Computed values

According to MACE-MPA-0 (machine-learned potential), KScTi2O6 (Pmm2) (remark: without LO-TO splitting) has a highest zone-center phonon frequency of 765 cm⁻¹.
According to PET-OMAD-S (machine-learned potential), an isolated sheet of SnSe (remark: without LO-TO splitting) has a highest zone-center phonon frequency of 182 cm⁻¹.
According to DFT-PBE, ordered Zr<sub>0.5</sub>Ti<sub>0.5</sub>O<sub>2</sub> (Cmmm, #65) (-2.4% biaxial strain in the (100) plane) (remark: without LO-TO splitting) has a highest zone-center phonon frequency of 808 cm⁻¹. Experiment gives unstrained Zr0.5Ti0.5O2 (zirconium titanate, Zr/Ti disordered, Pbcn) a highest zone-centre phonon of 790 cm⁻¹ (powder, Raman spectroscopy).
At the PET-OMat-S (machine-learned potential) level, Pd<sub>3</sub>Ag<sub>3</sub>Sn<sub>2</sub> (Pmm2, #25) (remark: without LO-TO splitting) shows a highest zone-center phonon frequency of 171 cm⁻¹.
According to DFT-PBEsol, B11 ZrAg (remark: without LO-TO splitting) has a highest zone-center phonon frequency of 213 cm⁻¹.
According to PET-OMat-S (machine-learned potential), K<sub>2</sub>SnWO<sub>6</sub> (Fm-3m, #225) (remark: without LO-TO splitting) has a highest zone-center phonon frequency of 855 cm⁻¹.
At the MACE-MPA-0 (machine-learned potential) level, Pb2HfSnO6 (P4/mmm) (remark: without LO-TO splitting) shows a highest zone-center phonon frequency of 753 cm⁻¹.
According to PET-OMAD-S+D3(BJ) (machine-learned potential), ordered Rb<sub>0.75</sub>Na<sub>0.25</sub>LiS (P-43m, #215) (remark: without LO-TO splitting) has a highest zone-center phonon frequency of 272 cm⁻¹.
At the MACE-MPA-0 (machine-learned potential) level, AuCuMg2Si2 (F222) (remark: without LO-TO splitting) shows a highest zone-center phonon frequency of 310 cm⁻¹.
According to PET-OMat-S (machine-learned potential), Zr<sub>4</sub>Nb<sub>2</sub>C<sub>3</sub>N<sub>3</sub> (P-3m1, #164) (remark: without LO-TO splitting) has a highest zone-center phonon frequency of 614 cm⁻¹.
According to PET-OMat-S+D3(BJ) (machine-learned potential), PbSnAs2 (R3m) (remark: without LO-TO splitting) has a highest zone-center phonon frequency of 238 cm⁻¹.
At the MACE-MPA-0 (machine-learned potential) level, IrCu<sub>2</sub>Al<sub>3</sub> (Fmm2, #42) (remark: without LO-TO splitting) shows a highest zone-center phonon frequency of 379 cm⁻¹.
At the SevenNet-l3i5 (machine-learned potential) level, Al<sub>2</sub>NP (P3m1, #156) (remark: without LO-TO splitting) shows a highest zone-center phonon frequency of 616 cm⁻¹.
At the MACE-MPA-0 (machine-learned potential) level, NiPO₄ (nickel(III) phosphate) (P3₁21) (remark: without LO-TO splitting) shows a highest zone-center phonon frequency of 879 cm⁻¹.
According to MACE-MPA-0+D3(BJ) (machine-learned potential), cristobalite-type BPO<sub>4</sub> (remark: without LO-TO splitting) has a highest zone-center phonon frequency of 1082 cm⁻¹.
At the DFT (LDA) level, CuO (P4<sub>2</sub>/mmc, #131) (+2.4% uniaxial strain along [001], other dimensions held) (remark: without LO-TO splitting) shows a highest zone-center phonon frequency of 522 cm⁻¹. When unstrained CuO (monoclinic tenorite, C2/c) is measured, the highest zone-centre phonon is 633.5 cm⁻¹ (powder, in situ Raman).